Simulation summary

| Formula | Symmetry | System | Functional | Remark | Result | measured |
|---|---|---|---|---|---|---|
| Li4CaAs2 | R-3m | - | PET-OMat-S+D3(BJ) (machine-learned potential) | - | incompressibility 45 GPa | - |
| BaYSe2F | P4/mmm | -2% biaxial strain in the (001) plane | PBEsol | - | computed band-gap energy 1.4 eV | - |
| HgAg2GeSSe3 | #8 | -0.5% (001) biaxial strain | LDA | doubtful: the gap is so narrow that the bands may be crossed or inverted | computed lowest direct bandgap 0.016 eV | - |
| CsTlIn2Cl4 | P2/m | - | r2SCAN+rVV10 | doubtful | directional harmonic mean hole mass ⟨1/mh*⟩⁻¹ 1.382 m0 | - |
| CuZrGe | #194 | - | PBEsol | - | incompressibility 143 GPa | - |
| orthorhombic silicon disulfide | - | - | HSE06+BSE | - | lowest direct exciton binding energy 0.965 eV; RI at 589 nm (incl. excitons) 2.231 | - |
| AgCu3Ti2 | #187 | - | MS1 | - | D(E) averaged from about 0.4 eV below to about 0.4 eV above EF 0.678 states/eV per atom; alloy formation enthalpy from the P6/mmm parent compounds TiCu2 and TiAg2 31.85 meV per atom | - |
| Ga2ZnSe2 | #12 | fixed HgGa2Se2 cell | LDA | - | computed lowest direct bandgap 0.716 eV | - |
| K2AlF6 | P-3m1 | - | BEEF-vdW | without LO-TO splitting | maximum zone-center phonon frequency (no LO-TO splitting) 522 cm-1 | - |
| Au2AgPt3Ca3Sr3 | #5 | - | SevenNet-0 (machine-learned potential) | - | formation energy -0.7 eV/atom | - |
| Al3Ru2Ti | #123 | fixed TiCo2Al3 cell | r²SCAN | - | D(E) averaged from about 0.2 eV below to about 0.2 eV above EF 0.688 states/eV per atom; unscreened plasma energy averaged over polarisation directions 5.495 eV; Drude ħω_p (ab-plane component) 5.892 eV; Drude plasma energy ħω_p along the c axis 4.600 eV; ⟨ρλ⟩ (orientational average) 8.442 10⁻¹⁶ Ω m²; in-plane ρ0 × λ (⊥ c) 7.278 10⁻¹⁶ Ω m² | - |
| cesium hexachloroniobate(V) | #148 | P = 2 GPa | HSE06 | doubtful: two programs disagree under PBEsol | unit-cell parameter a 9.323 Å; volume change -16.09 % | - |
| AlTa | #187 | - | PBEsol | - | c13 79.65 GPa; c33 329.6 GPa; c44 104.6 GPa; Poisson's ratio (Voigt–Reuss–Hill average) 0.254; polycrystalline longitudinal sound velocity 5.335 km s⁻¹; polycrystalline transverse sound velocity 3.062 km s⁻¹ | - |
| ZrCuNi3Ga | R3m | - | HSE06 | - | computed band-gap energy 0.0 eV | - |
| beta-yttrium disilicate | #12 | +1.5% (100) biaxial strain | r²SCAN | - | unit-cell parameter a 6.818 Å; b 9.126 Å; cell parameter along the c axis 4.804 Å; volumetric mass density 3.938 g cm⁻³; ⟨dNN⟩ 1.747 Å; minimum distance from O to its nearest neighbors 1.628 Å | Y2Si2O7 (C2/m): a = 6.873, b = 8.97, c = 4.718 Å (298 K, on the paper's own axes); unstrained Y2Si2O7 (keiviite, monoclinic, thortveitite group, C2/m): density = 4.05 g/cm³ |
| TlBa2NaI6 | #146 | - | PBEsol+D3 | - | electron band mass 0.91 m0 | - |
| Heusler InCu2Sc | - | (001) in-plane biaxial strain of +2%, no out-of-plane cell relaxation | r2SCAN+D3(BJ)-ATM+SOC | - | D(E) averaged from about 0.2 eV below to about 0.2 eV above EF 0.357 states/eV per atom; mean carrier speed at the Fermi energy 6.156 10⁵ m/s; ΔE vs. the undeformed cell 9.255 meV per atom; avg. in-plane stress (+ = tension) 4.436 GPa | - |
| Mn2NiAl3 | P4/mmm | - | MACE-MPA-0 (machine-learned potential) | - | c44 117.6 GPa; Poisson's ratio (Voigt–Reuss–Hill average) 0.270; polycrystalline longitudinal sound velocity 6.667 km s⁻¹; polycrystalline transverse sound velocity 3.740 km s⁻¹; Debye temperature ΘD from the average sound velocity 528.0 K | - |
| Be2ZnHgS4 | P-42m | - | r²SCAN | - | V/N 18 Å³ per atom | - |
| Al3In2N4Sb | #160 | - | LDA | - | D(E) averaged from about 0.2 eV below to about 0.2 eV above EF 0.108 states/eV per atom | - |
| GeSiC2 | #160 | - | r²SCAN | - | volumetric mass density 4.657 g cm⁻³; ⟨dNN⟩ 1.904 Å; unit-cell parameter a 3.156 Å; cell parameter along the c axis 15.47 Å; mean distance between the germanium site and the 4 closest atoms 1.960 Å | - |
| MgB2SeS3 | #8 | - | r2SCAN+D3(BJ)-ATM | doubtful: it includes the strain energy of another functional's geometry | alloy formation enthalpy from the I4/m parent compounds MgB2S4 and MgB2Se4 3.228 meV per atom | - |
| alpha-cristobalite silica | #92 | - | PBEsol | - | c33 45.32 GPa; c44 71.09 GPa; Poisson's ratio (Voigt–Reuss–Hill average) -0.228; polycrystalline longitudinal sound velocity 5.492 km s⁻¹; polycrystalline transverse sound velocity 4.228 km s⁻¹; Debye temperature ΘD from the average sound velocity 546.4 K | C33 = 42.4 GPa (Brillouin scattering), C44 = 67.2 GPa (Brillouin scattering), Poisson's ratio = -0.16 (α-cristobalite, average over directions), Debye temperature = 475 K (α-cristobalite, calorimetric, low-temperature limit, approximate); SiO2 (amorphous, fused quartz): longitudinal speed of sound = 5.96 km/s, transverse speed of sound = 3765 m/s (293 K) |
| PdCs2F6 | #164 | - | HSE06 | - | computed band-gap energy 4.4 eV | - |
| TiZrMg2O6 | #12 | - | SevenNet-0 (machine-learned potential) | without LO-TO splitting | maximum zone-center phonon frequency (no LO-TO splitting) 762 cm-1 | - |
| ScIrRh6 | Fm-3m | - | r²SCAN | - | D(E) averaged from about 0.2 eV below to about 0.2 eV above EF 0.865 states/eV per atom | - |
| YSbO4 | #141 | - | MACE-MPA-0 (machine-learned potential) | - | incompressibility 117 GPa | - |
| InNi2AgSb | #156 | - | PBEsol | - | D(E) averaged from about 0.2 eV below to about 0.2 eV above EF 0.359 states/eV per atom; Voigt–Reuss–Hill shear modulus 49.09 GPa; isotropic Young's modulus in the Voigt–Reuss–Hill (VRH) scheme 129.9 GPa; c11 193.8 GPa; c12 111.1 GPa; c13 77.00 GPa | - |
| Li5Br4F | #166 | - | HSE06 | - | formation energy -1.9 eV/atom | - |
| indium sulfide bromide | #31 | - | r2SCAN+D3(BJ) | - | V/N 29 Å³ per atom | - |
| MoHf2 | #63 | - | MACE-MPA-0 (machine-learned potential) | without LO-TO splitting | maximum zone-center phonon frequency (no LO-TO splitting) 149 cm-1 | - |
| Sr2PbO4-type cadmium stannate | - | (100) in-plane biaxial strain of +2.4%, no out-of-plane cell relaxation | PBEsol | - | frequency of the lowest Γ-point optical mode (negative values denote imaginary frequencies) 63.12 cm-1 | - |